{"formula": "NaNpCO5", "sg": "Pmn21, no. 31", "case": "neutral O-site vacancy (V_O) (site 3 of 4), 32-atom cell, chemical potentials of the pure elements", "xc": "PBEsol", "formation enthalpy [eV]": 5.1}
{"formula": "ordered AlP0.25As0.75", "sg": "I-42m, no. 121", "case": "neutral Al antisite on the As site (Al_As) (site 2 of 2), 64-atom cell, chemical potentials of the pure elements", "xc": "r2SCAN+rVV10", "formation enthalpy [eV]": 4.3}
{"formula": "Y2MnSe2S2", "sg": "Imma, no. 74", "xc": "r2SCAN", "remark": "doubtful: it includes the strain energy of another functional's geometry", "ΔE_f [eV/atom]": -1.9}
{"formula": "UCoAs2", "sg": "P4/nmm, no. 129", "xc": "CHGNet 0.3.0 (machine-learned potential)", "V/N [Å³/atom]": 18, "observed": "volume = 17.95 Å³/atom (diffraction)"}
{"formula": "Zr12AlGaO2", "sg": "R-3, no. 148", "xc": "PBEsol", "ΔE_f [eV/atom]": -0.8}
{"formula": "IrPt3Sb8", "sg": "R-3, no. 148", "case": "(0001)-oriented surface, 11.2 Å thick film", "xc": "r2SCAN+rVV10+SOC", "remark": "doubtful: it includes the strain energy of another functional's geometry", "surface energy per unit area [J m⁻²]": 1.3}
{"formula": "SrWO4", "sg": "C2/c, no. 15", "case": "Ti substituting for W (Ti_W), on 1 of 4 sublattice sites", "xc": "SOGGA11", "M_tot per cell [μB]": 2, "highest spin magnetic moment among all atomic sites [μB]": 0.600}
{"formula": "MoPt2-type WPt2", "xc": "OFR2", "density of states N(E) averaged over approximately E_F ± 0.2 eV [states/eV per atom]": 0.560, "Fermi velocity averaged over the Fermi surface [10⁵ m/s]": 5.585}
{"formula": "Pb8S3Se4Te", "sg": "P4/mmm", "case": "Br substituting for Se (site 2 of 2), 1 in 8", "xc": "LDA", "remark": "doubtful", "M_tot per cell [μB]": 0.000, "highest spin magnetic moment among all atomic sites [μB]": 0.000}
{"formula": "Hf2Pt2S3Se5", "sg": "Cm", "case": "sheet, 1 layer", "xc": "LDA", "remark": "doubtful", "VBM depth below vacuum [eV]": 5.6}
{"formula": "Cu2CdSnS4", "sg": "Fmm2, no. 42", "xc": "M08-SO", "calculated energy band gap [eV]": 3.4, "observed": "Cu2CdSnS4 (tetragonal, I-42m): band gap = 1.4 eV"}
{"formula": "Co3Ga2", "sg": "P4/mmm, no. 123", "xc": "HSE06", "calculated energy band gap [eV]": 0.0}
{"formula": "CaAl2Te4", "sg": "I422, no. 97", "xc": "PBEsol", "V/N [Å³/atom]": 30}
{"formula": "Sc8BiSb5", "sg": "I-4, no. 82", "case": "As substituting for Sb (As_Sb) (site 1 of 2), on 1 of 10 sublattice sites", "xc": "HSE06", "remark": "doubtful: it includes the strain energy of another functional's geometry", "ΔE_sub [eV]": -0.6}
{"formula": "La2W3O12", "sg": "C2/c, no. 15", "case": "Ru substituting for W (Ru_W) (4-fold site), on 1 of 6 sublattice sites", "xc": "AM05", "M_tot per cell [μB]": 1.999, "highest spin magnetic moment among all atomic sites [μB]": 1.020}
{"formula": "6R-TaS2", "case": "Ce substituting for Ta (Ce_Ta) (site 2 of 2), on 1 of 8 sublattice sites", "xc": "LDA+SOC", "remark": "doubtful: it includes the strain energy of another functional's geometry", "ΔE_sub [eV]": 0.8}